| Formula | Symmetry | Method | Remark | Result | experiment |
|---|---|---|---|---|---|
| Zn2CdMgS4 | Amm2, orthorhombic | PET-OMAD-S (machine-learned potential) | - | bulk modulus 61 GPa | - |
| SnCdPb2Se4 | P2/m, monoclinic | DFT-HSE06 | - | formation enthalpy -0.5 eV/atom | - |
| MoPbSe4 | I41/a, tetragonal | DFT-PBEsol | - | lowest optical phonon frequency at Γ (imaginary shown as negative) 18.19 cm-1 | - |
| NiGe (nickel germanide) | P4/nmm, tetragonal | DFT-r2SCAN | - | ρ(300 K) 10 μΩ-cm | NiGe (Pnma): resistivity 13.5 μΩ cm (film, 73 nm, 295 K) |
| Sc2HfB6 | P6/mmm, hexagonal | DFT-PBEsol | - | DOS near EF (about ±0.2 eV) 0.225 states/eV per atom; Voigt–Reuss–Hill shear modulus 224.5 GPa; E_Hill 503.1 GPa; C11 551.4 GPa; C12 54.42 GPa; C13 92.04 GPa | - |
| ZnCaLi2Rb2Se4 | C222, orthorhombic | r2SCAN+D3(BJ)-ATM | - | orientationally averaged effective hole mass (harmonic average) 0.967 m_e | - |
| Co3Mn | R-3m, rhombohedral | DFT-PBEsol | doubtful | formation enthalpy 0.1 eV/atom | - |
| NaLiMg2B2N4 | C222 | DFT-r2SCAN | - | volume per atom 14 Å^3/atom | - |
| Ti2CN4 | P-3m1, trigonal | RPA@r2SCAN | - | formation enthalpy -0.8 eV/atom | - |
| NiPtIrTi | Pmmm, orthorhombic | MACE-MPA-0 (machine-learned potential) | - | lowest optical phonon frequency at Γ (imaginary shown as negative) 121.2 cm-1 | - |
| NbPb2ScO6 | Amm2, orthorhombic | DFT-PBEsol | - | orientationally averaged effective hole mass (harmonic average) 0.569 m_e; Voigt–Reuss–Hill shear modulus 49.16 GPa; E_Hill 128.2 GPa; νH 0.304; aggregate compressional wave velocity VP 4.719 km s⁻¹ | - |
| ZnNi4Sb | C2/m, monoclinic | PBEsol+DMFT | - | maximum dynamically screened moment of a d shell in the paramagnetic state 0.105 Bohr magnetons; largest instantaneous d-shell magnetic moment 0.951 Bohr magnetons; QP mass enhancement 1.464 | - |